Computed values

Calculations on Ag1 Cu1 In2 S4 (I-42m, no. 121) with r2SCAN meta-GGA yield a lattice constant a of 5.682 Å, a lattice constant c of 11.29 Å, a density of 4.822 g/cm³, a mean distance to the nearest neighbour of 2.379 Å and a shortest distance between two atoms of 2.299 Å.
Calculations on the (11-20) surface of Ti2PtAgAl2 (P-6m2) (6.6 Å film) with HSE06 hybrid DFT yield a theoretical band gap of 0.00 eV.
Calculations on a neutral As vacancy in AgGeAsO5 (C2/c) (32-atom cell, from the pure elements) with r2SCAN meta-GGA (remark: doubtful) yield a formation energy of 7.93 eV.
Calculations on a (10-10) slab of scandium(III) sulfide (R-3c, no. 167) (thickness t = 5.5 Å) with r2SCAN meta-GGA yield a theoretical smallest direct gap of 2.178 eV. Experiment gives bulk Sc2S3 (Fddd) a band gap of 2.53 eV (powder, diffuse reflection spectroscopy).
Calculations on a (110)-oriented slab of ordered Rb0.2K0.8F (~11 Å thick ({321} of the parent cubic lattice)) with DFT (PBEsol) yield an electron affinity of 1.00 eV.
With DFT (PBEsol), we obtain for Ba4 Br2 Ge1 Te1 (P2/m, no. 10) a theoretical band gap of 0.00 eV.
Calculations on Pd2 Sn1 Ti2 (R-3m, no. 166) with MS0 yield a density of states within about 0.2 eV of the Fermi level of 0.503 states/eV per atom, a spin polarisation near the Fermi level of 65.04 % and a largest spin moment on one atom of 0.857 μB.
With SevenNet-l3i5+D3(BJ) (machine-learned potential), we obtain for BaAl2S4 (P4/nbm) an elastic constant C44 of 17.99 GPa, a Poisson's ratio (Hill average) of 0.274, a longitudinal speed of sound in a polycrystal of 4.353 km/s, a transverse speed of sound in a polycrystal of 2.427 km/s and an elastic Debye temperature of 275.0 K.
With PET-OMat-S (machine-learned potential), we obtain for arsenic-site tellurium in rock-salt indium arsenide (1 out of 16) a substitution energy of -0.34 eV.
Calculations on a (11-20) slab of C1 Cr1 Mo1 N1 (P3m1, no. 156) (thickness t = 7.0 Å) with DFT-LDA yield a work function of 4.54 eV.
With r²SCAN+D3(BJ), we obtain for carbon-site boron (next to 3 Nb and 3 Zr) in Al2 C2 Nb3 Zr1 (P3m1, no. 156) (1 out of 8) a density of states within about 0.4 eV of the Fermi level of 0.337 states/eV per atom.
Calculations on a (010) slab of Ge1 Se6 Sn5 (C2/m, no. 12) (thickness t = 12.5 Å) with HSE06 hybrid DFT (remark: doubtful: it includes the strain energy of another functional's geometry) yield a surface energy of 0.11 J/m2.
With r2SCAN meta-GGA, we obtain for Mg2AgAuO4 (Cmmm) (remark: doubtful: two programs disagree under PBEsol) a mean distance from Au to its 2 nearest neighbours of 2.071 Å.
Calculations on Ag8 Rh1 (I4/mmm, no. 139) with DFT (PBEsol) yield a density of states within about 0.2 eV of the Fermi level of 0.393 states/eV per atom, a shear modulus (Hill average) of 37.37 GPa, a Young's modulus (Hill average) of 102.4 GPa, an elastic constant C11 of 202.2 GPa, an elastic constant C12 of 77.51 GPa and an elastic constant C13 of 116.0 GPa.
Calculations on Fe5Ge (P-3m1) with DFT (PBEsol) (remark: without LO-TO splitting) yield a highest zone-center phonon frequency of 297 cm-1.
Calculations on H2 Pd1 Rb2 (I4/mmm, no. 139) with PET-OMat-S (machine-learned potential) yield a bulk modulus of 14 GPa.
With MACE-MPA-0 (machine-learned potential), we obtain for rhodium-site aluminum in Mn1 Rh2 S4 (I4_1/amd, no. 141) (1 out of 8) a substitution energy of -1.59 eV.
With DFT (PBEsol), we obtain for Ba5Au2Bi (Fmmm) a lattice constant a of 12.49 Å, a lattice constant b of 12.51 Å and a lattice constant c of 15.22 Å.
With DFT (PBEsol), we obtain for Al5 Ni2 Ta1 (I4/mmm, no. 139) an elastic constant C33 of 234.9 GPa, an elastic constant C44 of 110.4 GPa, a Poisson's ratio (Hill average) of 0.247, a longitudinal speed of sound in a polycrystal of 6.433 km/s, a transverse speed of sound in a polycrystal of 3.728 km/s and an elastic Debye temperature of 514.9 K.
With HSE06 hybrid DFT, we obtain for a neutral Ag vacancy in Ag3TaSSe3 (R3m) (32-atom cell) a theoretical widest gap near the Fermi level of 2.511 eV and a theoretical gap between filled and empty levels of 0.000 eV.
Calculations on a neutral Ag-on-Co antisite in Ru6CoAg (P4/mmm) (32-atom cell) with DFT (PBEsol) yield a density of states within about 0.4 eV of the Fermi level of 1.335 states/eV per atom.
Calculations on boron-site silicon (site 2 of 2) in B4 Ba5 F2 O10 (C2/c, no. 15) (1 out of 8) with v2-sregTM yield a net spin moment of the cell of 1.04 μB and a largest spin moment on one atom of 0.180 μB.
Calculations on sulfur-site tellurium in zinc-blende ZnS (F-43m, no. 216) (1 out of 16) with sX-LDA yield a theoretical widest gap near the Fermi level of 2.749 eV and a theoretical gap between filled and empty levels of 2.749 eV. When undoped ZnS (sphalerite, F-43m) is measured, the band gap is 3.6 eV.
Calculations on Al4 Cu1 (R-3m, no. 166) with HISS yield a theoretical band gap of 0.00 eV.